- InWO₄F (C2/m): hybrid DFT (HSE06) computed largest gap near EF 6.146 eV, computed HOMO-LUMO gap 6.146 eV
- KMnSbI6 (P312): hybrid DFT (HSE06) computed largest gap near EF 3.435 eV, computed HOMO-LUMO gap 3.435 eV, maximum local spin moment 4.515 μB
- ilmenite-type MgGeO₃: r2SCAN0 computed largest gap near EF 7.164 eV, computed HOMO-LUMO gap 7.164 eV [experimental value: MgGeO3 (Pbca): optical gap = 5.68 eV (polycrystal, 295 K, diffuse reflectance)]
- Fr2Ag2HfSe4 (C2), Au substituting for Ag (site 1 of 2), 1 in 8: hybrid DFT (HSE06) computed largest gap near EF 2.437 eV, computed HOMO-LUMO gap 2.437 eV
- Ag₂CuPTe₄ (I-4): optB88-vdW computed largest gap near EF 0.221 eV, computed HOMO-LUMO gap 0.085 eV
- GaAl7Sb8 (P3m1), Ti substituting for Al (site 3 of 7), 1 in 21: hybrid DFT (HSE06) (remark: doubtful) computed largest gap near EF 0.478 eV
- AgCrTiS₄ (I2₁2₁2₁), bismuth incorporated on the titanium sublattice (Bi(Ti)), 1 in 4: hybrid DFT (HSE06) computed largest gap near EF 0.227 eV, computed HOMO-LUMO gap 0.227 eV, total spin moment ms of the cell 11 μB, maximum local spin moment 2.950 μB
- LiVN₂ (I-42d): HISS computed largest gap near EF 2.742 eV, computed HOMO-LUMO gap 2.742 eV